Computed values

tetragonal silicon (P43212) / DFT-PBE / volume per atom: 18 Å³/atom; vs measured: Si (Fd-3m): volume = 20.02 Å³/atom (diffraction)
hexagonal tantalum mononitride (P63/mmc) / DFT-PBEsol / volume per atom: 10 Å³/atom; vs measured: volume = 9.89 Å³/atom (diffraction)
orthorhombic RuCoNiAl6 intermetallic (Imm2) / DFT (r2SCAN) / volume per atom: 15 Å³/atom
KSr2AsCl2 (P-6m2) / DFT-PBE / volume per atom: 33 Å³/atom
trigonal Mo7Rh3 intermetallic (P3m1) / DFT-PBEsol / volume per atom: 15 Å³/atom
graphite (C) (P63/mmc), -0.8% biaxial strain in the (0001) plane / DFT (LDA) / volume per atom: 8 Å³/atom; vs measured: unstrained C (P63/mmc): volume = 8.82 Å³/atom (diffraction)
orthorhombic MnFeNi2P2 (manganese iron nickel phosphide) (Pmn21) / PET-OMat-S (machine-learned potential) / volume per atom: 11 Å³/atom
zinc-blende ZnO / DFT-PBE / volume per atom: 12 Å³/atom; vs measured: ZnO (P63mc): volume = 11.90 Å³/atom (293 K, diffraction)
PtNi3Al4 (R3), +0.5% uniaxial strain along [0001] / DFT-PBEsol / volume per atom: 13 Å³/atom
ScNbO4 (P-4m2) / DFT-PBE / volume per atom: 11 Å³/atom
β-silicon nitride, biaxially strained by -1.6% in the (0001) plane / PET-OMAD-S (machine-learned potential) / volume per atom: 10 Å³/atom; vs measured: unstrained Si3N4 (P63/m): volume = 10.40 Å³/atom (295 K, diffraction)
tetragonal SrCaRu2O6 (strontium calcium ruthenium oxide) (I-42m), biaxially strained by +1% in the (001) plane / SevenNet-l3i5 (machine-learned potential) / volume per atom: 12 Å³/atom
tetragonal HfNbN2 (hafnium niobium nitride) (P4/mmm) / PET-OMat-S (machine-learned potential) / volume per atom: 11 Å³/atom
monoclinic Ni3Fe intermetallic (P2/m) / PET-OMat-S (machine-learned potential) / volume per atom: 11 Å³/atom; vs measured: Ni3Fe (Pm-3m): volume = 11.14 Å³/atom (diffraction)
orthorhombic Pb2Sn2S2TeSe (Pmm2) / DFT-PBE / volume per atom: 30 Å³/atom
diamond-cubic germanium / TPSS / volume per atom: 24 Å³/atom; vs measured: volume = 22.63 Å³/atom (298 K, diffraction)